formula, symmetry, system, method, "theoretical direct gap Eg,dir [eV]", experiment
rhombohedral CdCaC₂O₆, R-3, using the CaMgC₂O₆ cell parameters, DFT (PBE), 4.944, -
calcite LuBO3, R-3c, -, PBE0@PBE, 8.296, -
cubic carbon (C), Fd-3m, -, GW (G0W0 from PBE), 7.438, "smallest direct gap 7.02 eV (diamond, single crystal, 295 K, reflectance)"
rhombohedral KO₃Br, R3m, -, PBE+D3(BJ), 3.705, -
trigonal Bi₂Mg₂Sr, P-3m1, -, r2SCAN meta-GGA, 1.153, -
CdZnS2, P3m1, -, DFT-LDA, 1.298, -
zinc-blende BP, F-43m, -1.2% uniaxial strain along [111], GW (G0W0 from PBEsol), 4.167, "BP (F-43m): smallest direct gap 4.25 eV (film, photo- and electroreflectance)"
rocksalt sodium fluoride, Fm-3m, "ε_[110] = -3%, uniaxial", DFT (PBEsol), 6.196, "unstrained NaF (NaCl structure, Fm-3m): band gap 11.6 eV"
fluorite cadmium fluoride, Fm-3m, "ε_biax = +2.4% in the (001) plane, all other strains zero", MS2, 3.651, unstrained CdF2 (Fm-3m): smallest direct gap 8.4 eV
delafossite silver indium oxide, R-3m, "ε_biax = +4.5% in the (0001) plane, all other strains zero", HSE06@PBE, 2.285, "unstrained AgInO2 (3-layer polytype, R-3m): smallest direct gap 3.0 eV (powder, diffuse reflectance)"
tetragonal Cd₂SSe, P-4m2, -, DFT (PBEsol), 0.684, -
alpha-quartz SiO2, P3121, -, GW (G0W0 from PBE), 9.074, "SiO2 (P42/mnm): optical gap 8.75 eV (single crystal, 290 K, optical absorption threshold)"
wurtzite ZnO, P63mc, at 4 GPa, DFT (PBE), 0.761, ZnO (P63mc) at ambient pressure: band gap 3.2 eV (bulk)
tetragonal InScN₂, P4/nmm, -, WC, 0.573, -
α-quartz germanium dioxide, -, -, r2SCANh, 5.046, "band gap 6.6 eV (hexagonal, quartz type)"
cubic lithium fluoride (LiF), Fm-3m, at 6 GPa, DFT (PBEsol), 9.812, "LiF (Fm-3m) at ambient pressure: band gap 13.6 eV (direct, at zone centre)"